Computed values

Crystal, Space group, System, Functional, Remark, Result, lab value
orthorhombic GaBiSr2Se5, "Cmc21, no. 36", T = 600 K, r²SCAN+rVV10, -, cubic anharmonicity of the forces at classical thermal amplitudes as a percentage of the harmonic term 29; four-phonon scattering as a percentage of all scattering of heat-carrying phonons 15; 100 × κC/(κP + κC) 28, -
tetragonal NbTiCrO6, "P42nm, no. 102", -, r²SCAN+U, -, nearest-neighbour bond length d(Ti–O) 1.94 Å; nearest-neighbour bond length d(Nb–O) 1.97 Å; nearest-neighbour bond length d(Cr–O) 1.98 Å, -
orthorhombic SnInAgS4, "Imma, no. 74", -, r²SCAN, -, Fröhlich binding energy for holes 38 meV; electron Fröhlich polaron binding energy 16 meV, -
tetragonal OsFeO4, "I41md, no. 109", T = 300 K, r²SCAN+U, -, cubic anharmonicity of the forces at classical thermal amplitudes as a percentage of the harmonic term 15; four-phonon scattering as a percentage of all scattering of heat-carrying phonons 4; 100 × κC/(κP + κC) 2, -
Nb2PS10, P21212, -, r²SCAN+rVV10, -, root-mean-square displacement of Nb along one axis at 0 K 0.037 Å; root-mean-square displacement of P along one axis at 0 K 0.049 Å; root-mean-square displacement of S along one axis at 0 K 0.056 Å, -
hexagonal Cd3PrP3, "P63/mmc, no. 194", -, r²SCAN, -, frequency of the strongest IR mode 208 cm⁻¹; IR intensity of the most intense mode 2856 km/mol; total infrared absorption intensity 4672 km/mol; highest polar LO phonon frequency 321 cm⁻¹, -
LuScO3, P63cm, -, r²SCAN, -, Lu c-axis RMS displacement at 298 K 0.069 Å; rms displacement of Lu perpendicular to c at 298 K 0.061 Å; Sc c-axis RMS displacement at 298 K 0.061 Å; rms displacement of Sc perpendicular to c at 298 K 0.063 Å; O c-axis RMS displacement at 298 K 0.073 Å; rms displacement of O perpendicular to c at 298 K 0.074 Å, -
orthorhombic erbium ferrite (ErFeO3), "Pnma, no. 62", -, r²SCAN+U, without LO-TO splitting, highest phonon wavenumber at q = 0 (without LO–TO splitting) 655 cm⁻¹, "highest zone-centre phonon = 643 cm⁻¹ (single crystal, 295 K, Raman)"
zincblende beryllium sulphide, "F-43m, no. 216", -, r²SCAN, signs depend on the cell's orientation, d14 coefficient -2.7 pC/N, -
monoclinic SrScO5As, "C2/c, no. 15", T = 600 K, r²SCAN, -, a-axis phonon thermal conductivity κph 1.8 W m⁻¹ K⁻¹; lattice thermal conductivity along the b axis 1.5 W m⁻¹ K⁻¹; κph ∥ c 1.7 W m⁻¹ K⁻¹, -
double perovskite FeCa2SbO6, -, -, r²SCAN+U, -, root-mean-square displacement of calcium atoms along a at 298 K 0.079 Å; root-mean-square displacement of calcium atoms along b at 298 K 0.078 Å; Ca c-axis RMS displacement at 298 K 0.082 Å; root-mean-square displacement of iron atoms along a at 298 K 0.063 Å; root-mean-square displacement of iron atoms along b at 298 K 0.063 Å; Fe c-axis RMS displacement at 298 K 0.062 Å, -
Al8SiO14, Pmc21, -, r²SCAN, -, powder d_eff 0.14 pm/V; d_max for E(2ω) ∥ E(ω) 0.17 pm/V; Miller's delta 0.033 pm/V, -
orthorhombic Y2BaSe4, "Pnma, no. 62", -, r²SCAN+rVV10, -, average phonon frequency of the Ba atoms 88 cm⁻¹; average phonon frequency of the Y atoms 142 cm⁻¹; average phonon frequency of the Se atoms 133 cm⁻¹, -
orthorhombic LaOS, "Cmce, no. 64", T = 600 K, r²SCAN, -, a-axis phonon thermal conductivity κph 1.9 W m⁻¹ K⁻¹; lattice thermal conductivity along the b axis 3.6 W m⁻¹ K⁻¹; κph ∥ c 3.5 W m⁻¹ K⁻¹, -
monoclinic Al2Sr2GeO7, "P21, no. 4", T = 600 K, r²SCAN, -, a-axis phonon thermal conductivity κph 1.6 W m⁻¹ K⁻¹; lattice thermal conductivity along the b axis 2.2 W m⁻¹ K⁻¹; κph ∥ c 2.1 W m⁻¹ K⁻¹, -
monoclinic Be2ZnSe3, "Cc, no. 9", p-type conduction, r²SCAN + SOC, -, "Seebeck coefficient (1e+18 cm⁻³ doping, 900 K) 672 μV K⁻¹; Seebeck coefficient (1e+19 cm⁻³ doping, 900 K) 475 μV K⁻¹; Seebeck coefficient (1e+20 cm⁻³ doping, 900 K) 283 μV K⁻¹; Seebeck coefficient (1e+21 cm⁻³ doping, 900 K) 126 μV K⁻¹", -